Q: What does HSE06 give for tetragonal F4KLu [P4/mmm, no. 123]?
A: The theoretical minimum vertical gap between the valence and conduction bands is 8.79 eV.

Q: What does PBE give for orthorhombic GdS3Sc [Pnma, no. 62]?
A: The modulus of elasticity in shear is 34 GPa and the elastic modulus (E) is 89 GPa.

Task: estimate the an independent-particle absorption spectrum (r²SCAN+rVV10, shifted to HSE06's gap) result for triclinic Ba2S4SeV [P-1, no. 2] (gap: HSE06, wavelength: 589, thickness: 500).
Answer: theoretical absorption onset offset E_onset − E_g 0.13 eV, spread of the absorption onset energy E_onset between polarisations 0.14 eV, linear absorption coefficient at a wavelength of 589 nm 0.43 per μm, theoretical maximum solar cell efficiency for a film 500 nm thick 18.7 %, index of refraction at 589 nm 2.95 and optical birefringence at 589 nm 0.226

Task: estimate the PBE result for orthorhombic ordered Hf1.5Zr0.5Ni [Fmm2, no. 42].
Answer: density 11.35 g/cm3, E_hull (compound itself excluded from the hull) 5 meV atom⁻¹, cohesion energy 6.16 eV atom⁻¹ and DOS at E_F 0.95 per eV per atom

Task: estimate the r2SCAN result for Rh3Tl [Pm-3m].
Answer: volume 15.5 Å^3/atom

Q: What does PBEsol give for cubic NaO3Sb [Fd-3m, no. 227]?
A: The volume is 13.6 Å^3/atom.
Experimentally, it has a volume of 13.27 Å³/atom (diffraction).

Q: What does r²SCAN+rVV10 give for triclinic C2F5Si [P-1, no. 2]?
A: The bulk modulus is 31 GPa.

Task: estimate the a learned potential, which relaxed it where DFT didn't result for rhombohedral OTi3 [R-3m, no. 166].
Answer: relaxed volume (MLIP only) 13.49 Å^3/atom, formation energy ΔE_f predicted by a machine-learned interatomic potential (MLIP) for its own relaxed structure -1.417 eV atom⁻¹ and MLIP hull distance at the MLIP-optimized geometry 90 meV atom⁻¹

Task: estimate the r2SCAN result for cubic CsF2 [Pa-3, no. 205].
Answer: largest atom-resolved magnetic moment 0.48 μB, saturation magnetization 0.14 T and ferromagnetic stabilization energy relative to the lowest competing magnetic order 0.0 meV per magnetic atom

Q: What does r2SCAN give for orthorhombic Ge2N2O [Cmc2_1, no. 36]?
A: The net spin moment is 0.00 μB per atom.

Task: estimate the HSEsol result for CaThTe2 [P63/mmc].
Answer: formation energy -1.54 eV atom⁻¹

Q: What does r2SCAN give for tetragonal GdGe2Ta2 [I4/mmm, no. 139]?
A: The theoretical band gap is 0.00 eV.